HSE06 gives tetragonal NbW4Mo5 [P4/mmm] (uniaxial strain ε = +2% along [001]) a mean density of states in a window of roughly ±0.2 eV centred on E_F of 0.421 states/eV per atom.

PET-MAD-S 1.6 (machine-learned potential) gives triclinic Hg2SnGeSb3P [P1] a modulus of rigidity (Hill average) of 19.39 GPa, a VRH-averaged elastic modulus E of 51.20 GPa, a polycrystalline Poisson's ratio ν (Hill average) of 0.320, a longitudinal wave velocity of the polycrystalline aggregate of 3.310 km s⁻¹, a transverse elastic wave velocity in the polycrystal of 1.702 km s⁻¹ and a θ_D^el of 181.3 K.

PET-OMat-S (machine-learned potential) gives tetragonal Sr2InBi5 [I4/mmm] (same cell size and shape as Ca2InBi5) an incompressibility of 49 GPa.

r2SCAN+rVV10 gives monoclinic InZnI3 [C2/m] an avg. NN distance at the Zn site (4 neighbors) of 2.620 Å.

LAK gives Mn2NiMg3 [P4/mmm] a mean density of states in a window of roughly ±0.2 eV centred on E_F of 0.530 states/eV per atom, a spin polarization P close to the Fermi level of -34.77 % and a largest single-site spin moment (m_max) of 3.904 μB.

PBEsol predicts that orthorhombic Zr8Pt4Zn3Hg [Immm] ((001) biaxial strain, ε = +1.5%) has a mean density of states in a window of roughly ±0.4 eV centred on E_F of 0.921 states/eV per atom, an energy difference ΔE with respect to the unstrained lattice of 2.114 meV atom⁻¹ and an average in-plane stress (σ_xx + σ_yy)/2 (tensile > 0) of 1.496 GPa.

WC gives tetragonal Ta2B [I4/mcm] (uniaxial strain ε = +3% along [100]) a calculated band-gap energy of 0.00 eV. As measured, unstrained Ta2B (C16 (Al2Cu type), I4/mcm) has a band gap of 0 eV (a metal, no gap).

PBEsol gives monoclinic Mg3SnPb2As3Sb3 [Cm] (same cell size and shape as Cd3SnPb2As3Sb3) a calculated band-gap energy of 0.00 eV.

r2SCAN predicts that hexagonal Gd2O3 ((11-20) biaxial strain, ε = -1.6%) has a net spin moment of 2.80 Bohr magnetons per atom.

WC predicts that perovskite KNiF3 [Pm-3m] (+0.75% biaxial strain in the (001) plane) has a net spin moment of 0.00 Bohr magnetons per atom.

HSE06+D3 gives rhombohedral SrI2 [R-3m] a unit-cell parameter a of 4.800 Å, a c-axis lattice parameter of 42.83 Å, a volumetric mass density of 3.980 g cm⁻³ and a mean nearest-neighbor separation of 3.293 Å. Experiment gives SrI2 (Pbca) a density of 4.55 g/cm³.

LDA gives cubic TaPt3 [Pm-3m] (remark: without LO-TO splitting) a highest phonon wavenumber at q = 0 (without LO–TO splitting) of 167 1/cm.

r2SCAN predicts that orthorhombic TiNb4Pt3 [Cmmm] has a volumetric mass density of 12.67 g cm⁻³, a mean nearest-neighbor separation of 2.711 Å, a unit-cell parameter a of 6.827 Å, a lattice parameter b of 8.918 Å, a c-axis lattice parameter of 4.325 Å and an avg. NN distance at the Nb site (12 neighbors) of 2.901 Å.

r2SCAN gives trigonal Tl2MnF6 [P-3m1] an incompressibility of 33 GPa.

vdW-DF2 gives SrZnO2 [R-3m] (+2% biaxial strain in the (10-10) plane) an electron effective mass m* of 0.47 m_0.

LDA gives rhombohedral Sr8InN4 [R-3m] a mean density of states in a window of roughly ±0.4 eV centred on E_F of 0.420 states/eV per atom.

MACE-MPA-0 (machine-learned potential) predicts that tetragonal SrO3 [P-42_1m] has a C11 of 80.27 GPa, a C12 of 127.9 GPa, a C13 of 27.52 GPa, a C33 of 139.5 GPa and a C44 of 6.92 GPa.

PBEsol predicts that FeB-type ZrGe has a mean density of states in a window of roughly ±0.2 eV centred on E_F of 0.238 states/eV per atom.

r2SCAN gives monoclinic CsY5S8 [C2/m] ((001) biaxial strain, ε = -2.4%) an energy difference ΔE with respect to the unstrained lattice of 10.94 meV atom⁻¹ and an average in-plane stress (σ_xx + σ_yy)/2 (tensile > 0) of -2.663 GPa.

PET-OMat-S (machine-learned potential) gives TiFeCoSi [P4222] a cell volume per atom of 11.8 Å3/atom.

r2SCAN+rVV10 predicts that CuAu-ordered CuGaS2 [P-4m2] has a cell volume per atom of 18.4 Å3/atom. In experiments on CuGaS2 (I-42d), the volume is 18.75 Å³/atom (diffraction).

r2SCAN predicts that orthorhombic Fe4Pt3Ni [Pmmm] has a cell volume per atom of 13.3 Å3/atom.

HSE06 predicts that BaSrCaFeO6 [F-43m] has a mean density of states in a window of roughly ±0.2 eV centred on E_F of 0.277 states/eV per atom, a spin polarization P close to the Fermi level of -100 % and a largest single-site spin moment (m_max) of 2.631 μB.

r2SCAN+rVV10 predicts that PdSiSe3 [C2/m] (+2% uniaxial strain along [100], other dimensions held) has a directionally averaged hole effective mass (harmonic mean) of 1.171 m_0.